Calculated properties

Crystal; Space group; Theory; Result; measured
HgHfF6; R-3; HSE06; computed E_gap 5.66 eV; -
ordered FrI0.5Br2.5; Fmmm; r2SCAN+rVV10; "crystallographic density Dx 4.87 g/cm3; decomposition energy ΔEd (compound minus competing phases) 30 meV per atom"; -
FeVMoO7; R3; r2SCAN+U; cell volume per atom 17.4 Å³/atom; FeVMoO7 (P-1): volume = 14.30 Å³/atom (153 K, diffraction)
SrUTi2O6; C2; r2SCAN; net magnetization 0.22 μB/atom; -